Within DFT-PBE, Mo in Im-3m is found to have a density of states within about 0.4 eV of the Fermi level of 0.656 states/eV per atom, a shear modulus (Hill average) of 115.5 GPa, a Young's modulus (Hill average) of 301.7 GPa, an elastic constant C11 of 456.1 GPa, an elastic constant C12 of 161.3 GPa and an elastic constant C44 of 98.04 GPa. Experimentally, it has a shear modulus of 125 GPa (polycrystal, 293 K), a Young's modulus of 317 GPa (bcc, 294 K), a C11 of 463.7 GPa (bcc, 298 K), a C12 of 168 GPa (single crystal, 298 K) and a C44 of 111 GPa (single crystal, 298 K).
wurtzite MgTe(10-10) (7.9 Å film) was studied in DFT-PBEsol, where its ionization energy equals 5.90 eV.
InAlS3 in P63/mmc was studied in HSE06@PBE, where its calculated band gap equals 2.34 eV.
Within DFT-PBEsol, intermetallic MoPb2(0001) in P6_222 (10.1 Å film) is found to have a surface energy of 0.16 J/m2.
Within DFT-PBEsol, intermetallic Fe2CoNi2 in Imm2 (remark: doubtful: it includes the strain energy of another functional's geometry) is found to have an energy of formation of 0.00 eV/atom.
The (001) surface of tantalum niobium silicide Ta2NbSi6 in C222 (13.1 Å film) was studied in DFT-PBEsol, where its density of states within about 0.2 eV of the Fermi level equals 0.658 states/eV per atom.
Within PBE+D3(BJ), a two-dimensional crystal of ordered In0.5Ga0.5Se in P-3m1 (2 layers) is found to have a mean distance to the nearest neighbour of 2.571 Å, a height between the outermost atoms of 13.30 Å and a mean spacing of the layers of 8.287 Å.
Within DFT-r2SCAN, a neutral Ti vacancy (site 1 of 3) in Ti5V3Si8 in Cmmm (32-atom cell) is found to have a mean outward shift of the defect site's first shell of neighbours of -0.047 Å and a largest shift of a host atom of 0.134 Å.
SiSe2 in Ibam was studied in GLLB-SC, where its calculated band gap equals 2.94 eV. In the lab, SiSe2 (phase not stated) shows a band gap of 2.4 eV.
Ba2F2BrCl in P4mm was studied in DFT-r2SCAN, where its calculated widest gap near the Fermi level equals 5.603 eV and its calculated gap between filled and empty levels equals 5.603 eV.
A two-dimensional crystal of hafnium tin sulfide HfSn4S10 in C2/m (2 layers) was studied in optB88-vdW (remark: doubtful: the k-mesh, or the interpolation on it, may be too coarse), where its electron affinity equals 5.91 eV.
The (110) surface of TaC in F-43m (11.9 Å film) was studied in PET-MAD-S 1.6 (machine-learned potential), where its surface energy equals 2.49 J/m2. In the lab, TaC (phase not stated) shows a mean surface energy of 1.29 J/m² (1373 K).
A (10-10) surface slab of vanadium phosphide VP (about 8 Å thick) was studied in DFT-PBE, where its work function equals 4.64 eV.
Within DFT (LDA), GeSb2SeTe3 in Cm (remark: doubtful: the gap is so narrow that the bands may be inverted) is found to have a mean electron mass of 0.13 m_e.
A two-dimensional crystal of lead zinc telluride PbZnTe2 in P6_3mc (3 layers) was studied in PBE+D3(BJ), where its cleavage energy equals 0.35 J/m2.
The point defect Pb_Hf (site 2 of 3) in hafnium zirconium nitride Hf5Zr2N7 in R-3m (20% Pb) was studied in DFT-r2SCAN, where its density of states within about 0.4 eV of the Fermi level equals 0.194 states/eV per atom.
MoP in P-6m2 was studied in DFT-PBEsol, where its energy of formation equals -0.77 eV/atom.
Within optB88-vdW, a two-dimensional crystal of platinum sulfide PtS2 in P-3m1 (3 layers) is found to have a cleavage energy of 0.53 J/m2.
SnPtS3Se in Ima2 was studied in DFT-r2SCAN, where its lattice constant a equals 7.524 Å, its lattice constant b equals 10.23 Å and its lattice constant c equals 7.195 Å.
The (100) surface of D022 TiAl3 in I4/mmm (3.8 Å film) was studied in DFT-PBE (remark: doubtful: it includes the strain energy of another functional's geometry), where its surface energy equals 1.76 J/m2.
intermetallic CoPd(10-10) in R-3m (6.1 Å film) was studied in DFT-PBEsol, where its mean distance to the nearest neighbour equals 2.450 Å, its distance between the film's outermost nuclei equals 5.012 Å and its shortest distance between two atoms equals 2.347 Å.
Within DFT (LDA), a (11-20) surface slab of molybdenum carbide MoC (about 7 Å thick, with Ge for the outermost C) is found to have a density of states within about 0.2 eV of the Fermi level of 0.634 states/eV per atom.
A two-dimensional crystal of orthorhombic GeS in Pnma (2 layers) was studied in HSE06@PBE, where its calculated band gap equals 2.27 eV. In the lab, GeS (Pnma) shows a band gap of 1.6 eV (nanostructure, 60 layers, absorption edge).
rocksalt LuN was studied in DFT-HSE06, where its calculated smallest direct gap equals 1.687 eV. In experiments on LuN (Fm-3m), the smallest direct gap is 1.55 eV (optical absorption edge).
A neutral Te vacancy (next to 6 Ge) in Ge2SbGaTe5 in P3m1 (36-atom cell, from the pure elements) was studied in DFT (LDA) (remark: doubtful: it includes the strain energy of another functional's geometry), where its defect formation energy equals 1.57 eV.
Within TPSS, Ca3Rh4Sn13 in Pm-3n (remark: doubtful: it includes the strain energy of another functional's geometry) is found to have an energy of formation of -0.56 eV/atom.
Within DFT-PBEsol, the bismuth scandium aluminum oxide Bi2ScAlO6 in I4/m is found to have a volume of 11.7 Å³/atom.
Within DFT-PBEsol, body-centered cubic K(110) (14.8 Å film) is found to have a calculated band gap of 0.00 eV. As measured, bulk K (Im-3m) has a band gap of 0 eV (a metal, no gap).
Within DFT-PBE, Al3As2Sb(100) in Imm2 (6.2 Å film) is found to have a calculated band gap of 0.15 eV.
B20 CoSi in P2_13 was studied in DFT-PBE, where its volume equals 10.9 Å³/atom.
A neutral C-on-Si antisite (next to 2 C) in Si3C in P-4m2 (under +1.2% of biaxial strain in the (001) plane, 32-atom cell) was studied in WC, where its density of states within about 0.4 eV of the Fermi level equals 0.140 states/eV per atom.
Within DFT (LDA), NiCoGeSi3(11-20) in R3m (7.7 Å film) (remark: doubtful: it includes the strain energy of another functional's geometry) is found to have a surface energy of 1.73 J/m2.